{"formula": "vanadium nitride VN", "sg": "#109", "case": "(110)-oriented surface, 6.6 Å film", "xc": "DFT (PBEsol)", "ionization potential [eV]": 3.25}
{"formula": "rubidium gold carbide RbAuC2", "sg": "#123", "case": "(110)-oriented surface, 9.5 Å film", "xc": "mBEEF", "ionization potential [eV]": 4.98}
{"formula": "strontium zinc phosphide SrZn2P2", "sg": "#164", "case": "(11-20)-oriented surface, 4.0 Å film", "xc": "DFT (PBEsol)", "ionization potential [eV]": 4.15, "observed": "SrZn2P2 (P-3m1): ionisation energy = 5 eV (powder, photoelectron yield spectroscopy)"}
{"formula": "AlGa2P2Sb", "sg": "#8", "case": "(010)-oriented surface, 4.0 Å film", "xc": "DFT (LDA)", "ionization potential [eV]": 5.49}